Relaxed structures from a DFT study of Rh on Hf's site in HfO2 (Pca21)

They can include metastable forms and reference structures, such as a clean host or a free molecule. Learned potentials proposed many of the starting structures, and made any amorphous part.

A periodic cell (Hf31O64Rh, charge +3, atomic moments summing to 1.9 μB), relaxed in r2SCAN with forces of up to 0.45 eV/Å left:
96
Lattice="10.4923 0 0 5.2462 -10.0601 0 5.2462 0 -10.1175" pbc="T T T"
Hf 15.948 -8.863 -10.068
Hf 13.327 -6.196 -10.101
Hf 18.486 -6.199 -10.051
Hf 10.694 -3.928 -10.105
Hf 8.184 -1.324 -9.979
Hf 13.222 -1.285 -10.046
Rh 10.764 -8.697 -9.856
O 6.7 -0.095 -9.04
O 19.863 -9.77 -8.897
O 14.537 -4.842 -8.863
O 14.637 -9.921 -8.829
O 11.914 -5.244 -8.839
O 17.145 -5.183 -8.842
O 9.276 -4.806 -8.839
O 11.998 -0.159 -8.786
O 6.034 -2.781 -8.38
O 11.266 -2.835 -8.359
O 16.499 -7.839 -8.344
O 8.581 -7.153 -8.251
O 13.877 -7.228 -8.342
O 13.877 -2.168 -8.32
O 11.264 -7.867 -8.181
O 8.651 -2.176 -8.202
Hf 13.058 -8.9 -7.576
Hf 15.587 -6.186 -7.564
Hf 12.964 -3.868 -7.57
Hf 5.095 -1.16 -7.605
Hf 18.222 -8.831 -7.526
Hf 10.304 -6.143 -7.547
Hf 7.693 -3.863 -7.545
Hf 10.429 -1.185 -7.5
O 6.505 -0.192 -6.421
O 9.106 -9.877 -6.344
O 14.37 -9.877 -6.316
O 6.47 -5.203 -6.317
O 11.733 -5.217 -6.32
O 9.105 -4.823 -6.316
O 14.34 -4.85 -6.321
O 11.731 -0.167 -6.214
O 12.45 -7.916 -5.775
O 9.791 -7.197 -5.783
O 15.05 -7.222 -5.789
O 7.156 -2.857 -5.779
O 12.41 -2.83 -5.822
O 4.548 -2.157 -5.813
O 7.171 -7.88 -5.74
O 9.821 -2.164 -5.725
Hf 10.672 -8.895 -5.114
Hf 8.053 -6.189 -5.061
Hf 13.306 -6.215 -5.059
Hf 10.688 -3.877 -5.063
Hf 8.039 -1.168 -5.093
Hf 15.905 -8.873 -4.988
Hf 5.411 -3.829 -5.044
Hf 13.301 -1.175 -5.027
O 14.506 -9.901 -3.791
O 9.287 -9.846 -3.798
O 6.654 -5.232 -3.792
O 11.936 -5.246 -3.786
O 14.545 -4.861 -3.793
O 9.298 -4.848 -3.795
O 6.629 -0.21 -3.838
O 11.923 -0.236 -3.583
O 11.189 -7.87 -3.311
O 8.599 -7.173 -3.266
O 11.235 -2.921 -3.284
O 3.371 -2.229 -3.306
O 8.561 -2.231 -3.309
O 6.002 -7.87 -3.233
O 13.875 -7.232 -3.248
O 5.959 -2.873 -3.23
Hf 7.776 -8.813 -2.567
Hf 12.848 -8.84 -2.618
Hf 5.103 -6.196 -2.568
Hf 10.239 -1.347 -2.633
Hf 10.348 -6.177 -2.534
Hf 7.694 -3.902 -2.54
Hf 12.979 -3.887 -2.532
Hf 5.045 -1.197 -2.529
O 8.862 -10.02 -1.269
O 14.117 -9.966 -1.295
O 15.575 -9.748 -1.285
O 6.477 -5.312 -1.25
O 3.837 -4.948 -1.251
O 9.092 -4.864 -1.264
O 6.402 -0.172 -1.253
O 11.697 -5.177 -1.245
O 12.415 -7.844 -0.777
O 9.724 -7.295 -0.794
O 1.876 -2.739 -0.816
O 9.755 -2.175 -0.772
O 7.123 -7.988 -0.663
O 7.172 -2.919 -0.735
O 4.567 -2.258 -0.726
O 4.59 -7.257 -0.53
Hf 10.666 -3.83 -0.005

A periodic cell (Hf63O128Rh, charge +3, atomic moments summing to 1.9 μB), relaxed in r2SCAN:
192
Lattice="0 10.0601 10.1175 0 10.0601 -10.1175 -10.4923 10.0601 0" pbc="T T T"
O -1.204 10.334 -8.866
O -3.854 14.915 -8.832
O -6.47 15.293 -8.846
O -1.929 12.951 -8.259
O -7.146 17.951 -8.242
Hf -0.171 8.881 -7.588
Hf -2.821 11.267 -7.551
Hf -5.431 13.925 -7.566
Hf -8.059 16.247 -7.568
O -9.277 19.931 -6.374
O -1.417 10.244 -6.343
O -4.041 14.907 -6.305
O -6.663 15.289 -6.319
O -0.706 7.888 -5.809
O -3.343 12.236 -5.753
O -5.965 12.919 -5.776
O -0.712 12.914 -5.774
O -8.581 17.269 -5.78
O -3.339 17.281 -5.78
O -8.591 22.293 -5.822
O -5.934 17.948 -5.739
Hf -2.455 8.895 -5.054
Hf -7.702 13.936 -5.072
Hf -10.325 16.283 -5.051
Hf -10.325 21.289 -5.057
Hf -5.083 11.237 -5.044
Hf -2.45 13.913 -5.031
Hf -5.066 16.26 -5.03
Hf -7.685 18.935 -5.036
O -1.199 5.229 -3.787
O -3.842 9.863 -3.787
O -1.211 10.242 -3.803
O -6.461 10.25 -3.771
O -9.08 14.906 -3.789
O -3.829 14.897 -3.77
O -6.454 15.273 -3.788
O -1.203 15.265 -3.775
O -9.075 19.932 -3.811
O -3.815 19.936 -3.777
O -6.44 20.299 -3.777
O -9.073 24.907 -3.813
O -1.909 7.876 -3.26
O -7.157 12.931 -3.268
O -1.914 17.922 -3.259
O -9.78 22.284 -3.255
O -7.137 22.953 -3.263
O -4.551 12.233 -3.233
O -1.912 12.906 -3.233
O -9.779 17.263 -3.241
O -4.528 17.258 -3.229
O -7.149 17.943 -3.235
Hf -0.142 3.889 -2.574
Hf -7.973 11.305 -2.561
Hf -2.785 6.203 -2.503
Hf -5.421 8.877 -2.524
Hf -0.174 8.885 -2.518
Hf -2.799 11.22 -2.527
Hf -5.408 13.932 -2.516
Hf -0.173 13.895 -2.509
Hf -2.805 16.248 -2.497
Hf -8.031 16.275 -2.515
Hf -5.397 18.948 -2.512
Hf -8.034 21.285 -2.521
O -4.047 9.862 -1.252
O -1.416 10.242 -1.262
O -6.674 15.264 -1.256
O -9.271 19.926 -1.255
O -3.95 19.93 -1.26
O -6.629 20.316 -1.252
O -9.288 25.065 -1.263
O -1.409 5.121 -1.25
O -6.677 10.272 -1.233
O -9.282 14.831 -1.241
O -4.062 14.901 -1.241
O -1.448 15.241 -1.238
O -0.771 17.868 -0.764
O -8.664 27.469 -0.847
O -3.321 7.187 -0.698
O -5.957 7.875 -0.706
O -0.717 7.858 -0.73
O -8.701 12.045 -0.696
O -3.351 12.238 -0.726
O -6.044 12.872 -0.748
O -0.701 12.917 -0.694
O -8.574 17.239 -0.705
O -3.342 17.271 -0.698
O -5.949 17.953 -0.716
O -8.578 22.318 -0.736
O -3.257 22.284 -0.704
O -5.927 22.984 -0.699
O -0.685 2.788 -0.6
Hf -5.07 6.192 0.012
Hf -2.444 8.884 0.021
Hf -5.05 11.249 0.008
Hf -7.705 13.914 0.021
Hf -2.473 13.896 0.031
Hf -10.315 16.26 0.016
Hf -5.084 16.276 0.023
Hf -7.687 18.944 0.015
Hf -2.427 18.947 -0.005
Hf -10.31 21.29 0.019
Hf -5.053 21.284 0.017
Hf -7.695 23.973 0.018
Hf -10.424 26.271 0.034
Hf -2.51 3.882 0.065
Hf -7.517 8.931 0.145
Rh -10.377 11.354 0.19
O -9.125 9.948 1.143
O -6.483 15.242 1.248
O -1.234 5.243 1.275
O -3.817 9.881 1.282
O -6.412 10.248 1.318
O -1.193 10.245 1.271
O -9.105 14.876 1.277
O -3.841 14.91 1.283
O -1.234 15.279 1.295
O -9.06 19.933 1.294
O -3.803 19.945 1.272
O -6.435 20.31 1.275
O -9.097 24.972 1.256
O -4.54 7.208 1.814
O -1.913 7.902 1.834
O -9.783 12.234 1.808
O -4.533 12.253 1.797
O -7.185 12.891 1.797
O -1.914 12.916 1.825
O -9.792 17.256 1.813
O -4.546 17.263 1.826
O -7.156 17.936 1.807
O -1.907 17.98 1.79
O -9.781 22.292 1.827
O -4.539 22.316 1.803
O -7.171 22.986 1.822
O -9.763 27.357 1.754
Hf -2.784 11.239 2.546
Hf -5.413 13.923 2.543
Hf -8.049 16.265 2.539
Hf -2.81 16.279 2.55
Hf -0.217 3.916 2.565
Hf -2.804 6.23 2.554
Hf -5.362 8.872 2.605
Hf -0.161 8.891 2.555
Hf -8.001 11.215 2.561
Hf -0.177 13.896 2.558
Hf -5.42 18.949 2.55
Hf -8.035 21.297 2.561
O -1.419 5.22 3.804
O -4.022 9.889 3.822
O -6.652 10.24 3.819
O -1.407 10.257 3.801
O -9.289 14.902 3.794
O -4.043 14.914 3.806
O -6.663 15.27 3.787
O -1.424 15.278 3.807
O -4.048 19.948 3.803
O -6.67 20.3 3.815
O -9.287 24.973 3.795
O -9.287 19.931 3.862
O -5.952 12.898 4.326
O -8.575 17.26 4.335
O -3.337 17.276 4.341
O -5.963 17.952 4.347
O -0.711 7.886 4.353
O -3.325 12.246 4.352
O -0.699 12.921 4.364
O -8.577 22.298 4.362
Hf -7.687 13.893 5.04
Hf -2.451 8.903 5.056
Hf -5.06 11.241 5.097
Hf -2.454 13.925 5.075
Hf -10.328 16.254 5.055
Hf -5.072 16.279 5.075
Hf -7.703 18.932 5.093
Hf -10.318 21.306 5.1
O -1.218 10.234 6.331
O -3.821 14.903 6.343
O -6.45 15.252 6.311
O -9.08 19.953 6.467
O -9.764 17.218 6.816
O -7.126 17.896 6.834
O -4.492 12.233 6.897
O -1.871 12.914 6.896
O -4.526 17.257 6.89
O -9.751 22.319 6.883
Hf -0.225 8.792 7.549
Hf -8.014 16.192 7.481
Hf -2.749 11.238 7.601
Hf -5.411 13.9 7.604
O -8.949 18.793 8.8
O -1.166 10.271 8.868
O -4.049 14.895 8.875
O -6.692 15.299 8.853

A periodic cell (Hf63O128Rh, charge +3, atomic moments summing to 1.9 μB), relaxed in r2SCAN with forces of up to 0.13 eV/Å left:
192
Lattice="0 10.0601 10.1175 0 10.0601 -10.1175 -10.4923 10.0601 0" pbc="T T T"
O -1.161 10.339 -8.906
O -3.845 14.897 -8.836
O -6.464 15.268 -8.837
O -1.93 12.947 -8.25
O -7.127 17.915 -8.226
Hf -0.173 8.897 -7.596
Hf -2.808 11.258 -7.564
Hf -5.426 13.905 -7.564
Hf -8.058 16.22 -7.555
O -1.411 10.243 -6.353
O -9.259 19.92 -6.396
O -4.042 14.897 -6.311
O -6.664 15.274 -6.313
O -0.705 7.892 -5.81
O -3.344 12.221 -5.766
O -5.968 12.906 -5.775
O -0.71 12.917 -5.75
O -8.581 17.252 -5.769
O -3.35 17.271 -5.791
O -8.555 22.265 -5.77
O -5.938 17.947 -5.741
Hf -2.462 8.893 -5.054
Hf -7.708 13.922 -5.066
Hf -10.316 21.284 -5.064
Hf -5.084 11.221 -5.046
Hf -2.458 13.893 -5.037
Hf -10.332 16.284 -5.049
Hf -5.077 16.256 -5.038
Hf -7.693 18.928 -5.043
O -1.208 5.221 -3.79
O -3.854 9.851 -3.781
O -1.223 10.242 -3.808
O -6.474 10.264 -3.764
O -9.094 14.896 -3.785
O -3.848 14.877 -3.784
O -1.219 15.25 -3.786
O -6.468 15.269 -3.788
O -9.092 19.916 -3.817
O -3.859 19.922 -3.806
O -6.463 20.3 -3.782
O -9.084 24.927 -3.793
O -1.919 7.867 -3.267
O -7.165 12.929 -3.272
O -1.95 17.885 -3.302
O -9.796 22.271 -3.251
O -4.558 12.229 -3.248
O -1.938 12.903 -3.223
O -4.546 17.239 -3.228
O -9.791 17.254 -3.235
O -7.17 17.937 -3.24
O -7.165 22.964 -3.239
Hf -0.153 3.89 -2.566
Hf -8 11.303 -2.562
Hf -2.796 6.199 -2.506
Hf -5.459 8.864 -2.512
Hf -0.193 8.883 -2.524
Hf -2.827 11.221 -2.511
Hf -5.419 13.914 -2.529
Hf -0.179 13.888 -2.517
Hf -2.82 16.206 -2.523
Hf -8.043 16.268 -2.518
Hf -5.423 18.933 -2.518
Hf -8.051 21.278 -2.524
O -1.417 5.109 -1.255
O -1.455 10.218 -1.262
O -4.06 14.876 -1.252
O -6.666 15.257 -1.255
O -1.429 15.261 -1.254
O -9.298 19.916 -1.253
O -4.02 19.932 -1.268
O -1.588 20.213 -1.307
O -6.664 20.296 -1.254
O -9.295 24.99 -1.257
O -4.138 9.891 -1.243
O -6.916 10.118 -1.249
O -9.287 14.835 -1.241
O -6.053 12.828 -0.779
O -0.754 17.929 -0.761
O -3.305 22.303 -0.752
O -8.657 27.454 -0.825
O -3.322 7.183 -0.704
O -5.939 7.843 -0.692
O -0.724 7.848 -0.728
O -8.636 12.143 -0.66
O -3.359 12.234 -0.7
O -0.716 12.902 -0.703
O -8.576 17.23 -0.703
O -3.348 17.23 -0.721
O -5.958 17.937 -0.715
O -8.584 22.291 -0.721
O -5.949 22.969 -0.705
O -0.666 2.785 -0.533
Hf -5.065 6.162 0.021
Hf -2.456 8.87 0.028
Hf -7.691 13.938 0.026
Hf -2.457 13.906 0.018
Hf -10.322 16.257 0.021
Hf -5.093 16.254 0.012
Hf -7.699 18.935 0.019
Hf -10.32 21.285 0.019
Hf -5.077 21.28 0.011
Hf -7.704 23.954 0.021
Hf -10.338 26.317 -0.001
Hf -2.504 3.856 0.058
Hf -7.599 8.737 0.136
Hf -5.078 11.248 0.056
Hf -2.518 18.855 0.065
Rh -10.223 11.419 0.273
O -9.078 9.953 1.1
O -1.236 5.241 1.274
O -3.806 9.877 1.284
O -6.411 10.201 1.303
O -1.194 10.24 1.272
O -9.098 14.874 1.283
O -3.841 14.903 1.279
O -6.472 15.249 1.26
O -1.212 15.301 1.276
O -9.067 19.923 1.307
O -3.812 19.944 1.277
O -6.442 20.296 1.279
O -9.094 24.971 1.263
O -4.528 7.197 1.807
O -1.912 7.897 1.836
O -4.533 12.239 1.818
O -7.151 12.884 1.784
O -1.917 12.928 1.822
O -9.793 17.249 1.819
O -4.522 17.282 1.791
O -7.156 17.925 1.814
O -1.907 17.971 1.82
O -9.786 22.29 1.825
O -4.534 22.308 1.791
O -7.174 22.969 1.83
O -9.737 27.384 1.752
O -9.754 12.243 1.954
Hf -2.804 6.215 2.549
Hf -2.774 11.24 2.542
Hf -0.181 13.909 2.538
Hf -8.05 16.263 2.55
Hf -0.22 3.914 2.573
Hf -5.356 8.864 2.581
Hf -0.162 8.883 2.56
Hf -7.962 11.217 2.564
Hf -5.415 13.922 2.554
Hf -2.807 16.255 2.551
Hf -5.43 18.94 2.558
Hf -8.044 21.292 2.57
O -1.419 5.214 3.806
O -4.02 9.883 3.801
O -6.635 10.234 3.816
O -1.411 10.249 3.793
O -9.287 14.888 3.804
O -4.037 14.908 3.804
O -6.663 15.269 3.798
O -1.422 15.273 3.803
O -4.046 19.935 3.801
O -6.677 20.288 3.819
O -9.293 24.964 3.798
O -9.298 19.925 3.887
O -5.961 12.901 4.322
O -8.589 17.257 4.338
O -3.343 17.268 4.34
O -0.716 7.879 4.359
O -3.33 12.232 4.362
O -0.709 12.91 4.354
O -5.971 17.944 4.357
O -8.585 22.282 4.376
Hf -2.468 8.897 5.033
Hf -10.335 16.23 5.048
Hf -5.095 11.225 5.056
Hf -7.699 13.899 5.071
Hf -2.459 13.923 5.067
Hf -5.08 16.27 5.085
Hf -7.715 18.926 5.104
Hf -10.346 21.305 5.106
O -1.235 10.217 6.322
O -3.828 14.899 6.34
O -6.46 15.261 6.33
O -9.083 19.882 6.534
O -9.785 17.199 6.82
O -7.151 17.898 6.848
O -4.558 12.247 6.851
O -1.881 12.91 6.884
O -4.545 17.255 6.896
O -9.763 22.317 6.881
Hf -0.272 8.703 7.495
Hf -2.879 11.285 7.516
Hf -5.44 13.922 7.609
Hf -8.042 16.227 7.574
O -0.145 10.366 8.837
O -4.051 14.891 8.871
O -6.684 15.274 8.867

A periodic cell (Hf63O128Rh, charge -1), relaxed in r2SCAN:
192
Lattice="0 10.0601 10.1175 0 10.0601 -10.1175 -10.4923 10.0601 0" pbc="T T T"
O -1.169 10.268 -8.908
O -3.833 14.897 -8.859
O -6.453 15.278 -8.853
O -9.058 19.939 -8.83
O -1.93 12.948 -8.262
O -7.178 17.958 -8.304
Hf -0.178 8.908 -7.612
Hf -2.776 11.234 -7.605
Hf -5.418 13.914 -7.584
Hf -8.048 16.27 -7.576
O -1.409 10.25 -6.341
O -4.049 14.902 -6.324
O -6.671 15.27 -6.322
O -9.278 19.921 -6.319
O -0.706 7.886 -5.772
O -3.322 12.224 -5.773
O -5.949 12.913 -5.771
O -8.578 17.254 -5.767
O -3.347 17.269 -5.794
O -5.963 17.942 -5.784
O -0.705 12.938 -5.729
O -8.557 22.284 -5.735
Hf -2.443 8.883 -5.063
Hf -5.069 11.228 -5.058
Hf -5.079 16.266 -5.053
Hf -7.708 18.942 -5.054
Hf -10.318 21.297 -5.063
Hf -7.702 13.909 -5.042
Hf -2.457 13.908 -5.043
Hf -10.33 16.257 -5.039
O -1.202 5.197 -3.774
O -3.828 9.866 -3.798
O -6.449 10.24 -3.797
O -1.21 10.245 -3.807
O -9.068 14.905 -3.79
O -3.832 14.906 -3.793
O -6.451 15.27 -3.794
O -1.204 15.26 -3.786
O -9.086 19.929 -3.794
O -3.837 19.92 -3.797
O -6.462 20.307 -3.794
O -9.076 24.965 -3.782
O -1.921 7.877 -3.251
O -7.177 17.942 -3.252
O -1.91 17.902 -3.31
O -4.543 12.23 -3.249
O -7.169 12.911 -3.231
O -1.931 12.914 -3.23
O -9.792 17.262 -3.241
O -4.552 17.262 -3.248
O -9.801 22.285 -3.239
O -7.177 22.981 -3.238
Hf -0.171 3.791 -2.47
Hf -2.788 6.184 -2.518
Hf -5.417 8.879 -2.528
Hf -0.18 8.884 -2.531
Hf -8.077 11.216 -2.503
Hf -2.801 11.228 -2.528
Hf -5.424 13.909 -2.523
Hf -0.178 13.91 -2.52
Hf -8.048 16.258 -2.527
Hf -2.794 16.267 -2.528
Hf -5.435 18.944 -2.522
Hf -8.054 21.292 -2.526
O -1.598 20.118 -1.401
O -4.044 9.87 -1.267
O -6.652 10.244 -1.27
O -1.425 10.239 -1.274
O -9.276 14.907 -1.259
O -4.043 14.896 -1.262
O -6.659 15.282 -1.266
O -1.426 15.265 -1.262
O -9.307 19.931 -1.266
O -4.133 19.95 -1.258
O -6.707 20.3 -1.261
O -9.292 24.958 -1.258
O -1.414 5.187 -1.247
O -0.666 2.824 -0.678
O -3.33 7.199 -0.722
O -5.955 7.882 -0.722
O -0.715 7.874 -0.724
O -8.522 12.236 -0.689
O -3.33 12.227 -0.716
O -5.945 12.925 -0.71
O -0.712 12.913 -0.713
O -8.586 17.262 -0.718
O -3.342 17.268 -0.737
O -5.97 17.937 -0.715
O -0.711 17.908 -0.713
O -8.583 22.296 -0.717
O -3.337 22.278 -0.712
O -5.962 22.976 -0.724
O -8.568 27.314 -0.709
Hf -2.408 3.798 0.02
Hf -5.071 6.191 -0.005
Hf -7.706 8.896 -0.016
Hf -2.457 8.882 0
Hf -5.078 11.236 0.003
Hf -7.693 13.936 0.012
Hf -2.457 13.913 0.004
Hf -10.325 16.256 0.004
Hf -5.071 16.265 -0.003
Hf -7.708 18.937 0.005
Hf -2.453 18.954 -0.002
Hf -10.325 21.294 0.001
Hf -5.093 21.297 0.01
Hf -7.702 23.979 0.005
Hf -10.321 26.323 0.011
Rh -10.078 11.312 0.248
O -1.212 5.237 1.278
O -3.832 9.874 1.26
O -1.211 10.245 1.25
O -6.449 10.251 1.262
O -9.084 14.897 1.278
O -3.829 14.909 1.265
O -6.453 15.285 1.269
O -1.209 15.278 1.272
O -9.079 19.935 1.259
O -3.824 19.937 1.265
O -6.454 20.297 1.266
O -9.073 24.959 1.276
O -4.547 7.203 1.801
O -1.925 7.888 1.804
O -4.546 12.239 1.811
O -7.169 12.928 1.821
O -1.921 12.915 1.812
O -9.784 17.266 1.805
O -4.534 17.268 1.804
O -7.166 17.945 1.82
O -1.914 17.958 1.832
O -9.789 22.292 1.811
O -4.539 22.292 1.819
O -7.158 22.967 1.801
O -9.785 27.33 1.812
O -9.814 12.238 2.013
Hf -2.807 6.2 2.525
Hf -5.424 8.883 2.528
Hf -0.179 8.886 2.523
Hf -2.802 11.233 2.532
Hf -5.418 13.922 2.538
Hf -0.174 13.913 2.539
Hf -8.049 16.27 2.546
Hf -2.792 16.268 2.54
Hf -5.413 18.946 2.535
Hf -8.042 21.293 2.531
Hf -0.197 3.899 2.57
Hf -8.022 11.246 2.559
O -1.436 5.227 3.81
O -4.047 9.877 3.787
O -6.66 10.245 3.798
O -1.419 10.242 3.77
O -9.294 14.92 3.817
O -4.043 14.906 3.794
O -6.667 15.278 3.796
O -1.421 15.272 3.804
O -9.285 19.93 3.781
O -4.031 19.928 3.789
O -6.659 20.308 3.79
O -9.297 24.962 3.8
O -0.706 7.884 4.314
O -3.331 12.232 4.341
O -5.956 12.915 4.338
O -0.709 12.908 4.334
O -3.331 17.263 4.341
O -5.948 17.944 4.34
O -8.571 22.295 4.325
O -8.575 17.269 4.351
Hf -2.446 8.88 5.058
Hf -5.076 11.233 5.066
Hf -7.698 13.924 5.079
Hf -2.442 13.906 5.079
Hf -10.331 16.288 5.096
Hf -5.071 16.265 5.068
Hf -7.694 18.954 5.066
Hf -10.319 21.283 5.053
O -1.202 10.245 6.283
O -3.827 14.901 6.32
O -6.451 15.275 6.323
O -9.077 19.933 6.307
O -9.776 22.291 6.843
O -4.563 12.235 6.858
O -1.922 12.902 6.877
O -9.79 17.266 6.886
O -4.537 17.254 6.873
O -7.161 17.942 6.868
Hf -0.197 8.92 7.63
Hf -2.809 11.215 7.598
Hf -5.418 13.914 7.593
Hf -8.051 16.272 7.601
O -4.042 14.897 8.844
O -9.283 19.918 8.833
O -6.666 15.274 8.853

A periodic cell (Hf63O128Rh, charge +1, atomic moments summing to 1.9 μB), relaxed in r2SCAN with forces of up to 0.14 eV/Å left:
192
Lattice="0 10.0601 10.1175 0 10.0601 -10.1175 -10.4923 10.0601 0" pbc="T T T"
O -1.112 10.281 -8.965
O -3.834 14.9 -8.849
O -6.453 15.275 -8.845
O -1.915 12.941 -8.277
O -7.167 17.959 -8.307
Hf -0.171 8.903 -7.611
Hf -2.786 11.25 -7.588
Hf -5.428 13.912 -7.569
Hf -8.04 16.257 -7.579
O -1.405 10.247 -6.365
O -4.044 14.9 -6.321
O -6.669 15.267 -6.317
O -9.261 19.925 -6.341
O -0.699 7.895 -5.794
O -3.33 12.225 -5.781
O -5.955 12.911 -5.767
O -0.707 12.917 -5.76
O -8.575 17.254 -5.774
O -3.341 17.265 -5.79
O -5.957 17.936 -5.781
O -8.569 22.297 -5.769
Hf -2.446 8.886 -5.068
Hf -5.072 11.225 -5.054
Hf -10.325 16.278 -5.066
Hf -7.697 18.935 -5.051
Hf -10.315 21.286 -5.063
Hf -7.697 13.902 -5.049
Hf -2.457 13.903 -5.041
Hf -5.077 16.259 -5.048
O -1.194 5.216 -3.788
O -3.834 9.858 -3.797
O -6.456 10.246 -3.787
O -1.21 10.235 -3.817
O -9.091 14.885 -3.787
O -3.834 14.894 -3.791
O -1.205 15.25 -3.79
O -6.461 15.262 -3.791
O -9.084 19.92 -3.801
O -3.832 19.911 -3.796
O -6.458 20.296 -3.788
O -9.072 24.956 -3.783
O -1.917 7.864 -3.266
O -7.173 17.929 -3.252
O -1.907 17.898 -3.31
O -9.794 22.277 -3.251
O -4.544 12.223 -3.246
O -7.177 12.909 -3.224
O -1.925 12.901 -3.24
O -9.785 17.245 -3.244
O -4.549 17.252 -3.246
O -7.168 22.97 -3.244
Hf -0.139 3.86 -2.589
Hf -2.783 6.185 -2.505
Hf -5.412 8.875 -2.53
Hf -0.183 8.871 -2.536
Hf -8.045 11.21 -2.532
Hf -2.799 11.222 -2.525
Hf -5.419 13.904 -2.523
Hf -0.173 13.899 -2.52
Hf -8.036 16.26 -2.529
Hf -2.795 16.253 -2.53
Hf -5.427 18.939 -2.518
Hf -8.048 21.283 -2.524
O -1.608 20.106 -1.411
O -4.05 9.862 -1.261
O -6.685 10.217 -1.264
O -1.423 10.217 -1.277
O -4.044 14.886 -1.259
O -6.655 15.279 -1.262
O -1.423 15.256 -1.263
O -9.305 19.909 -1.263
O -4.129 19.955 -1.256
O -6.706 20.29 -1.255
O -9.287 24.96 -1.258
O -1.402 5.047 -1.248
O -9.285 14.823 -1.239
O -3.316 7.171 -0.71
O -0.725 7.823 -0.749
O -5.943 7.879 -0.714
O -3.332 12.223 -0.716
O -5.97 12.902 -0.716
O -0.711 12.9 -0.715
O -8.577 17.223 -0.718
O -3.34 17.266 -0.745
O -5.969 17.93 -0.717
O -0.716 17.902 -0.722
O -8.579 22.29 -0.721
O -3.291 22.286 -0.715
O -5.948 22.971 -0.72
O -8.577 27.347 -0.737
O -0.614 2.581 -0.61
O -8.507 12.182 -0.614
Hf -5.082 6.19 0.003
Hf -7.668 8.858 0.011
Hf -2.449 8.87 0.002
Hf -5.066 11.229 0.012
Hf -2.452 13.908 0.008
Hf -7.656 13.96 0.04
Hf -10.313 16.245 0.017
Hf -5.059 16.267 -0.003
Hf -7.704 18.926 0.009
Hf -2.463 18.944 -0.013
Hf -10.316 21.285 0.004
Hf -5.093 21.289 0.014
Hf -7.699 23.97 0.008
Hf -10.321 26.316 0.002
Hf -2.507 3.836 0.067
Rh -10.077 11.31 0.18
O -1.202 10.234 1.247
O -1.212 5.219 1.271
O -9.034 9.944 1.251
O -3.818 9.868 1.262
O -6.429 10.245 1.28
O -9.077 14.89 1.288
O -3.82 14.91 1.272
O -6.445 15.275 1.266
O -1.2 15.285 1.272
O -9.068 19.928 1.27
O -3.797 19.954 1.267
O -6.44 20.29 1.268
O -9.071 24.962 1.273
O -4.542 7.199 1.805
O -1.914 7.883 1.807
O -4.532 12.237 1.809
O -7.151 12.929 1.832
O -1.909 12.916 1.817
O -9.781 17.257 1.797
O -4.521 17.274 1.797
O -7.158 17.938 1.823
O -1.904 17.978 1.827
O -9.783 22.287 1.815
O -4.526 22.311 1.805
O -7.158 22.964 1.809
O -9.762 27.354 1.792
O -9.792 12.224 1.92
Hf -2.803 6.218 2.545
Hf -5.397 8.878 2.542
Hf -0.167 8.884 2.528
Hf -2.787 11.229 2.531
Hf -0.167 13.91 2.54
Hf -2.783 16.274 2.539
Hf -5.408 18.941 2.542
Hf -8.038 21.286 2.539
Hf -0.193 3.902 2.581
Hf -7.97 11.25 2.588
Hf -5.397 13.919 2.551
Hf -8.042 16.272 2.558
O -1.424 5.214 3.802
O -4.03 9.875 3.791
O -6.641 10.24 3.811
O -1.403 10.246 3.771
O -9.291 14.916 3.818
O -4.029 14.903 3.805
O -6.655 15.275 3.798
O -1.414 15.273 3.802
O -9.28 19.923 3.804
O -4.031 19.932 3.792
O -6.654 20.302 3.797
O -9.286 24.965 3.799
O -0.706 7.877 4.314
O -3.321 12.229 4.347
O -5.952 12.904 4.338
O -8.573 17.264 4.35
O -3.327 17.266 4.337
O -5.943 17.942 4.348
O -8.569 22.285 4.342
O -0.696 12.916 4.358
Hf -2.442 8.883 5.05
Hf -5.066 11.227 5.075
Hf -7.69 13.924 5.078
Hf -2.446 13.908 5.072
Hf -10.327 16.282 5.099
Hf -5.061 16.263 5.075
Hf -7.691 18.943 5.069
Hf -10.317 21.283 5.061
O -1.203 10.241 6.281
O -3.812 14.897 6.337
O -6.444 15.267 6.325
O -9.071 19.911 6.353
O -4.548 12.235 6.86
O -1.885 12.903 6.899
O -4.526 17.244 6.889
O -9.788 17.257 6.882
O -7.147 17.933 6.865
O -9.766 22.288 6.875
Hf -0.227 8.89 7.617
Hf -2.806 11.21 7.583
Hf -5.42 13.906 7.596
Hf -8.049 16.262 7.592
O -4.048 14.891 8.865
O -6.669 15.274 8.858
O -9.376 20.02 8.88
